Formula	Symmetry	measured	Method	Remark	Result
nickel nitride	P6322	-	rev-vdW-DF2	not checked against measurements	energy of formation 0.0 eV per atom
AlPd2	Pnma	-	rev-vdW-DF2	counts from a falsely ferromagnetic state of an element	energy of formation -0.8 eV per atom
orthorhombic tantalum(V) nitride	-	formation enthalpy = -849.8 kJ/mol, or -1.101 eV/atom (powder, high-temperature oxide melt drop solution calorimetry)	RPBE//rev-vdW-DF2	not checked against measurements	energy of formation -0.9 eV per atom
zinc tetraphosphide	P41212	-	r2SCAN+rVV10//rev-vdW-DF2	not checked against measurements	energy of formation (from solid Zn and black phosphorus) -0.2 eV per atom
Cl7Nb3	Cmce	-	r2SCAN+rVV10//rev-vdW-DF2	not checked against measurements	energy of formation -1.6 eV per atom
zirconium diiodide	Pmn21	-	optB88-vdW//rev-vdW-DF2	not checked against measurements	energy of formation (from solid Zr and I₂ gas) -1.2 eV per atom
NbC	Fm-3m	-	RPBE on r2SCAN geometries	-	energy of formation (against diamond) -0.6 eV per atom
IrP2	P21/c	-	r2SCAN+rVV10//rev-vdW-DF2	not checked against measurements	energy of formation (from solid Ir and black phosphorus) -0.8 eV per atom
gamma-phase Ni2Zn11	-	-	r2SCAN+rVV10//rev-vdW-DF2	not checked against measurements	energy of formation -0.2 eV per atom
Co2Al9	P21/c	formation enthalpy = -330 kJ/mol	r2SCAN+rVV10//rev-vdW-DF2	-	energy of formation -0.3 eV per atom
PdF2	Pbca	PdF2 (phase not stated): formation enthalpy = -112 kcal/mol, or -1.62 eV/atom (298 K)	r2SCAN+rVV10//rev-vdW-DF2	not checked against measurements; counts from a falsely ferromagnetic state of an element; open d shells are described poorly without a U	energy of formation -1.4 eV per atom
Pt6Si5	P21/m	-	RPBE//rev-vdW-DF2	-	energy of formation -0.7 eV per atom